Ta2PbS4 in R-3m by vdW-DF-cx -> net moment 0.00 μB per atom
BaS2H2 in P-1 by r²SCAN+rVV10 -> volume 22.8 Å³ per atom
Ga3AuMg2 in P63/mmc by r²SCAN -> energy of formation -0.21 eV per atom
SnAlBa in P-6m2 by r²SCAN+rVV10 -> volume 32.1 Å³ per atom
Hf2N2S in P-3m1 by HSE06 -> volume 14.2 Å³ per atom
Be2ZnS3 in Pmn21 by r²SCAN -> volume 16.0 Å³ per atom
Ba5Te4I6 in P4/n by r²SCAN+rVV10 -> energy of formation -1.80 eV per atom
Ca2Pt2Al in C2/c by PBEsol -> energy of formation -0.97 eV per atom
LiOCN in R3m by r²SCAN -> energy of formation -1.07 eV per atom
monoclinic ZnAs2 by r²SCAN+rVV10, averaged at 300 K -> mean hole mass 0.31 mₑ [observed: hole mass = 2.45 m_e (monoclinic)]
NbBiO4 in I41/a by r²SCAN -> volume 13.4 Å³ per atom [observed: NbBiO4 (P-1): volume = 13.55 Å³/atom (diffraction)]
TaInS2 in P-6m2 by linear response in r²SCAN -> electron-phonon coupling λ 0.56
ICl in P21/c by r²SCAN+D4 -> volume 34.9 Å³ per atom [observed: volume = 35.72 Å³/atom (diffraction)]
ZnKHF2 in P4/mmm by r²SCAN+rVV10 -> net moment 0.00 μB per atom
ZrInRbBr6 in R3 by HSE06 -> theoretical band gap 3.22 eV
TlCl in Cmcm, start: r²SCAN by G0W0@r²SCAN -> least direct gap by G0W0 from r2SCAN 4.04 eV, excess of the least direct gap over the band gap by G0W0 from r2SCAN 0.09 eV [observed: TlCl (Pm-3m): smallest direct gap = 3.42 eV]
orthorhombic perovskite NbKO3 by r²SCAN -> density 4.59 g/cm³, energy above competing phases -65 meV/atom, cohesive energy 5.94 eV/atom [observed: density = 4.62 g/cm³ (distorted perovskite)]
CuZrGe in P63/mmc by r²SCAN -> energy of formation -0.59 eV per atom
Sn3Se2S in P21/m by vdW-DF-cx -> density 5.99 g/cm³, energy above competing phases 6 meV/atom
W2MnB2 in P4/mbm by r²SCAN -> density 13.91 g/cm³, energy above competing phases -55 meV/atom, cohesive energy 6.74 eV/atom, states at Fermi level 0.33 per eV per atom
CaMgNi4 in F-43m by r²SCAN -> largest atomic moment 0.39 μB, magnetisation 0.19 T, size of the spin polarisation at Fermi level 46 %, lead of parallel spins over the best other order 9 meV per magnetic atom
PtGeS in Pca21 by r²SCAN (remark: without LO-TO splitting) -> top optical phonon 363 cm⁻¹
AlRb2BO4 in F-43m by r²SCAN -> change of the mean refractive index with pressure 1.28 10⁻³ per GPa, largest stress-optic coefficient 1.59 per TPa, largest acousto-optic figure of merit for longitudinal sound 0.16 10⁻¹⁵ s³/kg, largest Brillouin figure n⁷p²/ρv 15.1 10⁻⁹ m² s/kg
Ba2Sb3 in Immm by r²SCAN+rVV10, for the best-conducting or the mean polarisation (remark: above a zero of ε1 at 1.07 eV that is too damped to count) -> energy of the lowest plasmon for the best-conducting or the mean polarisation 10.90 eV